First-principles data

NbWV2O8 (space group P2/m, no. 10), under uniaxial strain of +0.75% in the [100] direction by DFT (PBE) -> cell volume per atom 11.0 Å^3/atom
Al2NI (space group P-6m2, no. 187) by DFT-LDA -> cell volume per atom 19.9 Å^3/atom
Sc3InN4 (space group I4/mmm) by DFT (PBEsol) -> cell volume per atom 11.6 Å^3/atom
ordered Ge2SbBr0.5I0.5 (space group Cm, no. 8) by DFT (PBE) -> cell volume per atom 29.0 Å^3/atom
BaMn5O7 (space group P63mc, no. 186) by PBE+U -> cell volume per atom 14.1 Å^3/atom
w-InN by PW91 -> cell volume per atom 16.1 Å^3/atom [lab value: volume = 15.39 Å³/atom (diffraction)]
ordered Hg0.5Zn0.5S (space group P63mc, no. 186), P = 1.5 GPa by Stillinger-Weber (force field) -> cell volume per atom 21.9 Å^3/atom
PtMn (space group P4/mmm, no. 123) by DFT (PBE) (remark: doubtful: the run may have ended in a false, metastable or unconverged electronic or spin state) -> cell volume per atom 14.6 Å^3/atom [lab value: volume = 14.66 Å³/atom (diffraction)]
ordered Ga0.5Al0.5As0.5Sb0.5 (space group Pmm2, no. 25), biaxially strained by -1% in the (001) plane by DFT-LDA -> cell volume per atom 24.8 Å^3/atom
ordered W0.25Mo0.75S2 (space group P-6m2, no. 187), under uniaxial strain of +1.5% in the [11-20] direction by PBE+D3(BJ) -> cell volume per atom 17.5 Å^3/atom
Tl4V2O7 (space group P-3m1), -1% uniaxial strain along [1-100] by PET-MAD-S 1.6 (machine-learned potential) -> cell volume per atom 18.3 Å^3/atom [lab value: unstrained Tl4V2O7 (P-3m1): volume = 18.17 Å³/atom (293 K, diffraction)]
Ge3Si5C4 (space group Pm), +1.6% biaxial strain in the (100) plane by DFT (PBE) -> cell volume per atom 14.0 Å^3/atom